Calculated properties

## SnSi₉ (Imm2, No. 44)
DFT (r2SCAN) results
energy of formation: 0.1 eV/atom

## MgHg₄TeSe₄ (I4̄, No. 82)
hybrid DFT (HSE06) results
theoretical least direct gap: 0.58 eV
theoretical band gap with spin-orbit coupling: 0.41 eV

## LiCdTeBr (Pmn21)
DFT (r2SCAN) results
volume: 31 Å³/atom

## Cd₂Cr₃IrS₈ (C2/m, No. 12)
DFT (r2SCAN) results
density: 5.12 g/cm³
energy above competing phases: 93 meV/atom
cohesive energy: 3.92 eV/atom

## BaV₄C₄ (P4̄2m, No. 111)
DFT (r2SCAN) results
largest atomic moment: 0.32 μB
magnetisation: 0.00 T
size of the spin polarisation at Fermi level: 0.00 %
lead of parallel spins over the best other order: -7 meV per magnetic atom

## CuP₁₅ (P1̄, No. 2)
DFT (r2SCAN) results
theoretical band gap: 1.6 eV

## Fe₃Ga₂ (I4/mmm, No. 139)
DFT (r2SCAN) results
density: 8.05 g/cm³
energy above competing phases: 67 meV/atom
cohesive energy: 3.99 eV/atom
states at Fermi level: 0.47 per eV per atom

## Ti7Cd2Al2C4 (P-3m1)
r2SCAN+rVV10 results
volume: 14 Å³/atom

## HfTaO₃N (P2₁, No. 4)
hybrid DFT (HSE06) results
theoretical least direct gap: 4.24 eV
observed: Ta0.5Hf0.5N0.5O1.5 (alloy, P21/c): smallest direct gap 2.66 eV (diffuse reflectance)

## Li₂GaBS₄ (Pc, No. 7)
DFT (r2SCAN) results
mean electron mass: 0.79 m_e

## K₂PdS (Cmcm, No. 63)
DFT (r2SCAN) results
net moment: 0.0 μB/atom

## TiW2 (Fd-3m)
DFT (r2SCAN) results
energy of formation: 0.0 eV/atom

## Sc8InSe6S6 (P-3m1)
DFT (r2SCAN) results
volume: 25 Å³/atom

## Zr3Pb2N2 (R-3m)
DFT (r2SCAN) results
net moment: 0.0 μB/atom

## monoclinic AlNbO4 (C2/m)
DFT (r2SCAN) results
shear modulus: 82 GPa
Young's modulus: 216 GPa

## Ti₃Si₂ (P6₃mc, No. 186)
DFT (LDA) results
energy of formation: -0.8 eV/atom

## NiThO (P4/mmm, No. 123)
DFT (r2SCAN) results
theoretical band gap: 0.0 eV

## Ca2Fe9Al8 (R-3m)
DFT (r2SCAN) results
largest atomic moment: 2.51 μB
magnetisation: 0.00 T
size of the spin polarisation at Fermi level: 0.00 %
lead of parallel spins over the best other order: -7 meV per magnetic atom

## Y₉Co₈Ga₇ (Pm, No. 6)
DFT (r2SCAN) results
volume: 19 Å³/atom

## MgZnO₂ (I4₁/amd, No. 141)
DFT (r2SCAN) results
density: 5.29 g/cm³
energy above competing phases: 45 meV/atom

## BaC2 (R-3m)
HSE06+D3 results
volume: 18 Å³/atom

## α-NbO(PO₄)
DFT (r2SCAN) results
electron self-trapping energy: 0.63 eV
depth of the self-trapped electron's level: 1.47 eV
depth of the level of an electron self-trapped on Nb: 1.47 eV

## BiAuS2 (Pnma)
HSE06+D3 results
theoretical least direct gap: 1.73 eV
density: 8.26 g/cm³
energy above competing phases: 85 meV/atom

## LiCa₇La₁₆Sn₈O₄₈ (P1̄, No. 2)
hybrid DFT (HSE06) results
density: 6.16 g/cm³